First-principles data

* NiCoAs (space group #129): TPSS (remark: doubtful: it includes the strain energy of another functional's geometry) total energy with respect to the P-62m structure -58.93 meV per atom
* In4CuCo3 (space group #156): DFT-LDA density of states within about 0.2 eV of the Fermi energy 1.203 states/eV per atom, spin polarization P close to the Fermi level -66.57 %, maximum local spin moment 1.654 μ_B
* CuUP2 (space group #139), biaxial ε∥ = +4.5%, (001) plane: DFT (PBEsol) a 3.890 Å, cell length c 17.15 Å, ρ_calc 9.306 g/cm^3, mean nearest-neighbour distance 2.567 Å, shortest Cu–neighbor distance in the first coordination shell 2.413 Å, longest Cu bond length in the first coordination shell 2.751 Å; vs expt.: unstrained CuUP2 (I4/mmm): a = 3.803 Å (tabulated in-plane U-U distance); unstrained CuUP2 (tetragonal): density = 9.01 g/cm³
* CoAg3Sn4 (space group P-3m1): BLYP density of states within about 0.2 eV of the Fermi energy 0.440 states/eV per atom
* BiGe6As (space group R3m): PET-OMat-S (machine-learned potential) (remark: without LO-TO splitting) highest-frequency Γ mode without LO–TO splitting 153 cm⁻¹
* AlIrTiCa (space group #216): HSE06 hybrid DFT calculated energy gap 1.33 eV
* BiGaZn2O6 (space group #146): WC calculated energy gap 0.27 eV
* Cu3Au-type Ni3Sn: DFT (PBEsol) elastic tensor component C44 109.8 GPa, VRH Poisson's ratio 0.298, vL (polycrystal) 5.590 km s⁻¹, speed of sound (shear waves, polycrystal) 3.001 km s⁻¹, ΘD (elastic) 430.6 K
* Cu3FeC6N6 (space group #162), -1.5% equibiaxial strain in (11-20), other strain components zero: DFT (PBEsol) calculated energy gap 0.00 eV
* InGa3Al4N8 (space group P3m1): HSE06 hybrid DFT a 3.179 Å, cell length c 20.71 Å, ρ_calc 4.983 g/cm^3, mean nearest-neighbour distance 1.914 Å, shortest N–neighbor distance in the first coordination shell 1.867 Å, longest N bond length in the first coordination shell 2.053 Å
* Al2PdCo2IrMn2 (space group #74): SevenNet-l3i5 (machine-learned potential) mean atomic volume 13.2 Å^3/atom
* Ba2AgLiTe2F2 (space group P-4m2), +6.75% shear strain between [001] and [100]: r2SCAN meta-GGA strong-absorption edge at α = 10 × 10⁴ cm⁻¹ 3.203 eV, reflectivity at 589 nm 18.93 %, n at 589 nm 2.540, extinction coefficient κ (λ = 589 nm) 0.000, n at 193 nm 1.374, extinction coefficient κ (λ = 193 nm) 1.540
* ZnMg2CdS4 (space group #156): AM05 elastic tensor component C13 42.45 GPa, elastic tensor component C33 100.9 GPa, elastic tensor component C44 17.63 GPa, VRH Poisson's ratio 0.349, vL (polycrystal) 5.160 km s⁻¹, speed of sound (shear waves, polycrystal) 2.485 km s⁻¹
* Fe2AgSbTe4 (space group #39), biaxial ε∥ = -1.2%, (001) plane: DFT (PBEsol) mean atomic volume 28.8 Å^3/atom
* CsSbTe2 (space group #160): DFT (PBEsol) enthalpy of formation -0.51 eV per atom
* Pt4Zr3Sb4 (space group #121): PET-OMat-S (machine-learned potential) bulk modulus B0 116 GPa
* FeHf5 (space group #12), uniaxial [001] strain of +1.5%: r2SCAN meta-GGA mean atomic volume 20.0 Å^3/atom
* Mo5Ta2 (space group #12): DFT (PBEsol) density of states within about 0.2 eV of the Fermi energy 0.508 states/eV per atom, polycrystalline shear modulus in the Voigt-Reuss-Hill approximation 115.2 GPa, VRH Young's modulus 301.4 GPa, VRH Poisson's ratio 0.308, vL (polycrystal) 5.750 km s⁻¹, speed of sound (shear waves, polycrystal) 3.030 km s⁻¹
* TaLuSe4 (space group #13): r2SCAN meta-GGA shortest Ta–neighbor distance in the first coordination shell 2.440 Å, longest Ta bond length in the first coordination shell 2.666 Å
* W4Se5O3 (space group #8): DFT (PBEsol) me* 0.48 m_e
* In3Ag2Ni6Pd (space group #156): PET-OMat-S (machine-learned potential) (remark: without LO-TO splitting) highest-frequency Γ mode without LO–TO splitting 259 cm⁻¹
* CdIn4Sb4Se (space group R3m): r2SCAN meta-GGA ρ_calc 5.541 g/cm^3, mean nearest-neighbour distance 2.777 Å, a 4.598 Å, cell length c 55.87 Å, avg. NN distance at the In site (4 neighbors) 2.813 Å
* nickel digermanide (space group #64), biaxial ε∥ = -1%, (010) plane: r2SCAN meta-GGA longest Ge bond length in the first coordination shell 3.079 Å, perpendicular strain ε⊥ along the (010) normal 0.740 %
* SiSn (space group P4122), +5.4% shear strain between [100] and [001]: r2SCAN meta-GGA E(ε) − E(0) 11.46 meV per atom, shear stress σs 2.462 GPa